Computed values

MgAl2O4 [I41/amd, tetragonal], Se atom occupying an Al lattice site, 1 in 8
functional: GGA-PBEsol
total spin moment m_s of the cell: 0.999 μ_B
largest on-site spin moment: 0.403 μ_B

Al5Sb3Te3 [Pm, monoclinic], P atom occupying a Te lattice site (2-fold site), 1 in 9
functional: r2SCAN+rVV10
total spin moment m_s of the cell: 1 μ_B
largest on-site spin moment: 0.415 μ_B

SrTa2V2O11 [Cm, monoclinic], Zr atom occupying a vanadium lattice site (site 2 of 2), 1 in 4
functional: r2SCAN+D3(BJ)-ATM
remark: doubtful: the cell isn't fully relaxed
total spin moment m_s of the cell: 1 μ_B
largest on-site spin moment: 0.766 μ_B

YCuW2O8 [P2/c, monoclinic], Ti atom occupying an Y lattice site, 1 in 4
functional: GGA-PBEsol
total spin moment m_s of the cell: 1 μ_B
largest on-site spin moment: 0.509 μ_B

Zn3Mo2O9 [P21/m, monoclinic], Bi atom occupying a Mo lattice site (site 2 of 2), 1 in 4
functional: vdW-DF2
total spin moment m_s of the cell: 1 μ_B
largest on-site spin moment: 0.176 μ_B

D019 Fe3Ga [P63/mmc]
functional: r²SCAN
total spin moment m_s of the cell: 43.04 μ_B
largest on-site spin moment: 2.494 μ_B
observed: Fe3Ga (Fm-3m): ordered moment = 2.5 μB (for Fe)

Te4O9 [R-3], Ag substituting for Te (6-fold site), 1 in 8
functional: LDA
remark: doubtful: the moment doesn't fit the electron count, so bands are partly filled on this k-mesh
total spin moment m_s of the cell: 0.513 μ_B
largest on-site spin moment: 0.024 μ_B

CoCuO3 [R-3, rhombohedral], Rh atom occupying a Co lattice site, 1 in 8
functional: r2SCAN+rVV10
remark: doubtful: the cells may be in different spin or electronic states, so their differences needn't come from the stated change
total spin moment m_s of the cell: 15.95 μ_B

Ca3MgO4 [Pmmm, orthorhombic], Li atom occupying a Mg lattice site, 1 in 4
functional: r2SCAN+D3(BJ)
remark: doubtful: the moment doesn't fit the electron count, so bands are partly filled on this k-mesh
total spin moment m_s of the cell: 0.677 μ_B
largest on-site spin moment: 0.062 μ_B

Sr4IrO6 [R-3c, rhombohedral], Sn atom occupying an Ir lattice site, 1 in 4
functional: optB88-vdW
total spin moment m_s of the cell: 2.999 μ_B
largest on-site spin moment: 0.650 μ_B

Sr3LaFe4O12 [Im-3m, cubic], neutral missing O atom, 40-atom cell
functional: r²SCAN
remark: doubtful
total spin moment m_s of the cell: 33.6 μ_B

Cs2FeNiC6N6 [Fm-3m, cubic], neutral N on the C site, 32-atom cell
functional: r2SCAN+rVV10
total spin moment m_s of the cell: 3 μ_B
largest on-site spin moment: 1.706 μ_B